Q: What does DFT-r2SCAN give for CaSb₄Te₇ (P3̄m1, No. 164)?
A: The density is 5.77 g/cm³, the energy above competing phases is 19 meV/atom and the cohesive energy is 2.75 eV/atom.

Task: estimate the DFT-r2SCAN result for LiIrIn2 (Fm-3m).
Answer: density 10.47 g/cm³, energy above competing phases -18 meV/atom, cohesive energy 3.78 eV/atom and states at Fermi level 0.35 per eV per atom

Q: What does DFT-r2SCAN give for Ba12V4O19 (C2) (remark: the magnetic order is undecided)?
A: The net moment is 0.11 μB/atom.

Q: What does DFT-r2SCAN give for Mg₂GeSe₄ (Pnma, No. 62)?
A: The volume is 24.0 Å³/atom.

Q: What does the study of a defect (r²SCAN, against HSE06's band edges) give for a Cu_Al center in BaAlBO₄ (Cm, No. 8)?
A: The defect's formation energy in mid-gap, under the growth that favours it is 1.11 eV.

Q: What does r²SCAN+rVV10 give for ZnAu₂SnTeS₃ (Cm, No. 8)?
A: The density is 6.86 g/cm³, the energy above competing phases is 211 meV/atom and the cohesive energy is 3.31 eV/atom.

Q: What does DFT-r2SCAN give for CrB-type NbB?
A: The elongation of the equilibrium shape is 1.02, the flatness of the equilibrium shape is 1.06, the share of the equilibrium shape on its main form of face is 38.7 %, the mean surface energy of the equilibrium shape is 3.31 J/m², the formation energy of a 5 nm particle is -0.552 eV per atom and the sphericity of the equilibrium shape is 0.95.

Q: What does r²SCAN+U give for MoO2 (Pnma)?
A: The volume is 11.9 Å³/atom.
Experiment gives MoO2 (P21/c) a volume of 10.96 Å³/atom (diffraction).

Q: What does DFT-r2SCAN give for Re₂FeSn (F4̄3m, No. 216)?
A: The net moment is 0.72 μB/atom.

Q: What does DFT-r2SCAN give for DyCoGa (Pnma, No. 62) (remark: 4f moments left out)?
A: The largest atomic moment is 1.42 μB, the magnetisation is 0.00 T, the size of the spin polarisation at Fermi level is 0.00 % and the lead of parallel spins over the best other order is -93 meV per magnetic atom.

Task: estimate the DFT-r2SCAN result for CdZn₄Se₅ (I4̄, No. 82).
Answer: energy of formation -0.83 eV/atom

Q: What does DFT-HSE06 give for AgInSeS (I2₁2₁2₁, No. 24)?
A: The computed least direct gap is 1.22 eV and the computed band gap with spin-orbit coupling is 1.20 eV.

Task: estimate the r²SCAN+rVV10 result for Bi₃AsTe₃ (P2₁/m, No. 11).
Answer: net moment 0.00 μB/atom

Q: What does r²SCAN+rVV10 give for HfBeBi (Cmcm)?
A: The bulk modulus is 53 GPa.

Task: estimate the DFT-r2SCAN result for Mo9Ni7P6 (P-1).
Answer: shear modulus 86 GPa and Young's modulus 234 GPa

Task: estimate the DFT-r2SCAN result for Cu₃O₂(BO₃) (P2₁/c, No. 14).
Answer: elongation of the equilibrium shape 1.09 and formation energy of a 5 nm particle -1.138 eV per atom